Simulation summary

SCAN gives the neutral W vacancy in RuSiW (P31m) (27-atom cell) (remark: doubtful: the average over energy may be far from the value at the Fermi level itself, and can even change the other way) a near-Fermi-level density of states (DOS, window half-width ≈ 0.4 eV) of 0.741 states/eV per atom. DFT-PBE gives ordered Mg<sub>0.5</sub>CdZn<sub>0.5</sub>SO(110) (Amm2) (7.0 Å film) an average nearest-neighbor distance of 2.071 angstrom, a separation of the film's two opposite outermost atomic planes of 6.282 angstrom and a shortest interatomic contact of 1.872 angstrom. DFT-PBE predicts that ordered Y<sub>2</sub>Hf<sub>1.5</sub>Zr<sub>0.5</sub>O<sub>7</sub> (R-3m) has a V/N of 13.2 Å3/atom. MACE-MPA-0 (machine-learned potential) gives GaNi<sub>3</sub>Zn<sub>2</sub> (P4/mmm) a lowest ω<sub>opt</sub>(Γ) (< 0 if imaginary) of 102.2 1/cm. PBE+D3(BJ) predicts that ordered Ga<sub>0.25</sub>Al<sub>0.75</sub>P<sub>0.25</sub>As<sub>0.75</sub>(11-20) (R3m) (8.0 Å film) has a VBM depth below vacuum of 5.23 eV. DFT-PBE gives ordered Sc<sub>0.5</sub>Ga<sub>0.5</sub>N(010) (Pmmn) (9.0 Å film) an E<sub>vac</sub> − E<sub>CBM</sub> of 2.59 eV. PET-MAD-S 1.6 (machine-learned potential) gives ordered In<sub>0.4</sub>Ga<sub>0.6</sub>P<sub>0.4</sub>Sb<sub>0.6</sub> (Imm2) an alloy formation enthalpy from the Imm2 parent compounds In<sub>5</sub>P<sub>2</sub>Sb<sub>3</sub> and Ga<sub>5</sub>P<sub>2</sub>Sb<sub>3</sub> of -3.103 meV per atom. DFT-PBEsol gives beta-gallia(100) (C2/m) (11.9 Å film) a calculated E<sub>gap</sub> of 2.20 eV. As measured, bulk Ga2O3 (β, C2/m) has an optical gap of 4.7 eV (single crystal, (100) face, UV transmission). BLYP gives cubic niobium(IV) carbide a near-Fermi-level density of states (DOS, window half-width ≈ 0.4 eV) of 0.381 states/eV per atom. DFT-r2SCAN gives the neutral Zr vacancy in ordered Zr<sub>0.5</sub>Ti<sub>0.5</sub>Si (Pmc2<sub>1</sub>) (32-atom cell) a near-Fermi-level density of states (DOS, window half-width ≈ 0.4 eV) of 0.439 states/eV per atom. DFT-PBEsol predicts that tetragonal silicon disulfide (I-42d) has a V/N of 21.7 Å3/atom. Experiment gives it a volume of 21.34 Å³/atom (diffraction). r2SCAN+D3(BJ) predicts that magnesium germanium nitride (P3m1) has a lowest ω<sub>opt</sub>(Γ) (< 0 if imaginary) of 164.6 1/cm.